With HISS, we obtain for AgHfS$_4$Y [Imma] a calculated widest band gap in the vicinity of the Fermi level of 2.154 eV and a calculated E$_{LUMO}$ − E$_{HOMO}$ of 2.154 eV.
Calculations on In$_{\mathrm{Zn}}$ in Ag$_4$Zn [C2/m] (1/7 substitution) with HSE06 yield a DOS near E$_F$ (about ±0.4 eV) of 0.230 states/eV per atom.
With HISS, we obtain for the (10-10) surface of AlCu$_2$ [P-3m1] (14.2-Å-thick slab) (remark: doubtful: the cells may differ in a second way, such as a distortion that only some of them made, so their differences needn't come from the stated change) a work function φ of 4.3 eV.
Calculations on Fe$_{\mathrm{Si}}$ (next to 8 Mo and 2 Si) in Mo$_5$Si$_3$ (pentamolybdenum trisilicide) [C2/c] (1/12 substitution) with HSE06 yield a DOS near E$_F$ (about ±0.4 eV) of 0.473 states/eV per atom.
With MACE-MPA-0 (machine-learned potential), we obtain for Co$_2$V$_2$O$_7$ (cobalt pyrovanadate) [C2/m] a volume per atom of 13 Å3/atom. When Co2V2O7 (P21/c) is measured, the volume is 11.71 Å³/atom (diffraction).
Calculations on V$_{\mathrm{O}}^{0}$ in CoIrO$_6$Pb [P312] (27-atom supercell) with HSE06 (remark: doubtful: the cells may be in different spin or electronic states, so their differences needn't come from the stated change) yield a total magnetization of the cell of 6.127 Bohr magnetons.
Calculations on Ba substituting for Sc in ScAlO3 perovskite [Pnma] (1 in 8) with HSE06 yield an a of 5.252 Å, a length of lattice vector b of 7.287 Å, a lattice parameter c of 5.018 Å, an average distance from the impurity site to the 8 nearest atoms of 2.526 Å and a ΔV$_{atom}$/V$_{atom}$ of 3.811 %.
Calculations on In$_{\mathrm{Hf}}$ in BaHf$_2$O$_6$Pb [Amm2] (1/6 substitution) with r2SCAN+rVV10 (remark: doubtful: it includes the strain energy of another functional's geometry) yield a substitutional energy of 8.1 eV.
Calculations on a (10-10)-cut slab of Co$_2$CuNi$_2$ (approximately 8 Å thick, indexed in the ordered unit cell, with Pd on the outermost Ni sites) with HSE12s yield a DOS near E$_F$ (about ±0.2 eV) of 0.244 states/eV per atom, a spin polarization near E$_F$ of -17.31 % and a maximum site-projected spin moment of 2.422 Bohr magnetons.
Calculations on Co$_{\mathrm{Ir}}$ (site 2 of 3) in Ir$_2$RhW [Amm2] (1/16 substitution) with PBEsol yield a DOS near E$_F$ (about ±0.4 eV) of 0.624 states/eV per atom.
Calculations on Ba$_2$O$_6$SnTi [Fm-3m] with TASK (remark: doubtful) yield a m$_e$* of 3.37 m_0.
Calculations on CuPY [I4$_1$md] with MACE-MPA-0 (machine-learned potential) (remark: without LO-TO splitting) yield a highest Γ-point phonon frequency of 318 1/cm.
Calculations on Ga$_{\mathrm{Al}}$ (site 3 of 4) in Al$_8$CaY$_3$ [R3m] (1/32 substitution) with r2SCAN yield an a of 5.571 Å, a lattice parameter c of 27.26 Å, an average distance from the impurity site to the 6 nearest atoms of 2.790 Å and a ΔV$_{atom}$/V$_{atom}$ of -0.177 %.
Calculations on BaHfSe$_3$ [Cmcm] with MACE-MPA-0 (machine-learned potential) yield a wavenumber of the lowest-lying optical phonon at the Brillouin zone centre (negative if imaginary) of 23.57 1/cm.
With HSE06, we obtain for F$_5$SrY [C2/c] an a of 4.294 Å, a length of lattice vector b of 15.72 Å and a lattice parameter c of 5.728 Å.
Calculations on the (110) surface of MoW$_5$ [P4/mmm] (8.9-Å-thick slab) with PET-OMAD-S (machine-learned potential) yield a surface energy γ of 3.4 J m⁻².
With LDA, we obtain for the (10-10) surface of Ag$_3$CaSr$_2$ [P-3m1] (9.3-Å-thick slab) a work function φ of 2.1 eV.
With LDA, we obtain for YSc3Al3N7 [Cm] a calculated widest band gap in the vicinity of the Fermi level of 0.483 eV and a calculated E$_{LUMO}$ − E$_{HOMO}$ of 0.483 eV.
With HSE06, we obtain for the (100) surface of Co$_2$Ge$_2$Y [I4/mmm] (3.9-Å-thick slab) a DOS near E$_F$ (about ±0.2 eV) of 0.548 states/eV per atom.
With r2SCAN+SOC, we obtain for the (10-10) surface of AuIr$_2$La$_3$Mg$_3$ [P-62m] (19.6-Å-thick slab) a work function φ of 2.4 eV.
With PBEsol, we obtain for the (110) surface of Ir$_4$ScY$_3$ [P4/mmm] (11.6-Å-thick slab) a work function φ of 3.8 eV.
With PBEsol, we obtain for O$_{\mathrm{N}}$ (next to 4 Sc and 2 Y) in InN$_6$Sc$_3$Y$_2$ [P2/m] (1/12 substitution) a substitutional energy of -2.9 eV.
With LDA, we obtain for a neutral Al vacancy (next to 6 Al, 1 Ir and 6 Pd) in IrPd3Al4 [R3] (32-atom cell) a DOS near E$_F$ (about ±0.4 eV) of 0.403 states/eV per atom.
With HSE06, we obtain for Zr3AlC [Cmcm] a calculated VBM–CBM gap of 0.0 eV.
Calculations on Al$_7$As$_6$B$_2$InN$_4$ [Pm] with TM (remark: doubtful: it includes the strain energy of another functional's geometry) yield a formation energy per atom of -0.3 eV per atom.
Calculations on the (110) surface of zinc-blende beryllium oxide (13.4-Å-thick slab) with Tersoff (force field) yield a surface energy γ of 0.9 J m⁻².
Calculations on a neutral Sc-on-Zr antisite in ScZrS [P4/nmm] (24-atom cell) with PBEsol yield a DOS near E$_F$ (about ±0.4 eV) of 0.762 states/eV per atom.
With r2SCAN, we obtain for In$_6$Y$_9$Zr [P-1] (two dopants in close proximity) a shortest Zr–Zr distance of 2.571 Å.
Calculations on Sb substituting for Si in V3Mo3Si2 [R32] (1 in 8) with BEEF-vdW yield a substitutional energy of 1.6 eV.
Calculations on Au$_5$Ta [Amm2] with HSEsol yield a calculated VBM–CBM gap of 0.0 eV.
Calculations on the (11-20) surface of Tl$_2$GeF$_6$ (thallium hexafluorogermanate) [P-3m1] (11.6-Å-thick slab) with LDA yield an E$_{vac}$ − E$_{CBM}$ of 3.2 eV.
Calculations on AlCaGePt$_2$ [P4/nmm] with PET-OMat-S (machine-learned potential) yield a shear modulus (VRH average) of 28.09 GPa, a modulus of elasticity (Hill average) of 77.36 GPa, an elastic stiffness coefficient c$_{11}$ of 127.0 GPa, an elastic stiffness coefficient c$_{12}$ of 76.01 GPa, an elastic stiffness coefficient c$_{13}$ of 99.64 GPa and an elastic stiffness coefficient c$_{33}$ of 173.4 GPa.